First-principles data

SCAN gives cadmium thiogallate (CdGa2S4) a calculated Eg^dir of 2.69 eV. As measured, CdGa2S4 (I-4) has a smallest direct gap of 3.44 eV (optical absorption).
B3LYP gives thallium vanadium sulfide (space group I-43m) (using the r2SCAN-rVV10 relaxed structure) a calculated Eg^dir of 3.14 eV. In the lab, it shows a band gap of 1.76 eV (cubic, photoconductivity).
HSE06, corrected for spin-orbit coupling predicts that rock-salt rubidium iodide has a calculated Eg^dir of 4.45 eV. Experiment gives RbI (Fm-3m) a band gap of 6.1 eV (rocksalt).
revTPSS gives Ruddlesden-Popper ZrBa2S4 a calculated Eg^dir of 0.76 eV.
HSEsol predicts that GaTb4SbS9 (space group Aea2) (remark: 4f levels left out) has a calculated Eg^dir of 3.08 eV. Experiment gives it a band gap of 2.44 eV (orthorhombic).
HSE06, corrected for spin-orbit coupling gives K2Au2SnS4 (potassium gold tin sulfide) (space group P-1) (remark: it relaxed far from the starting structure) a calculated Eg^dir of 3.29 eV.
r2SCAN0 gives CsB3O5 (space group P212121) (on the r2SCAN structure) a calculated Eg^dir of 8.32 eV. Experimentally, it has an optical gap of 7.42 eV (absorption edge).
r2SCANh gives KV2O13I3 (space group Ima2) a calculated Eg^dir of 2.64 eV.
LC-ωPBE predicts that Tl2Hg3Se4 (thallium mercury selenide) (space group C2/c) (using the r2SCAN-rVV10 relaxed structure) has a calculated Eg^dir of 6.21 eV. In the lab, it shows an optical gap of 1.57 eV (at an unstated temperature).
LC-ωPBE gives Tl3AsS4 (space group Pnma) (on the r2SCAN+rVV10 structure) a calculated Eg^dir of 6.65 eV. As measured, it has a band gap of 1.8 eV.
HSEsol gives YLF (space group I4_1/a) a calculated Eg^dir of 10.32 eV. In experiments on it, the band gap is 10.3 eV (scheelite, single crystal).
LC-ωPBE gives Ba2SmInTe5 (barium samarium indium telluride) (space group Cmc2_1) (using the r2SCAN-rVV10 relaxed structure) (remark: 4f levels left out) a calculated Eg^dir of 5.59 eV.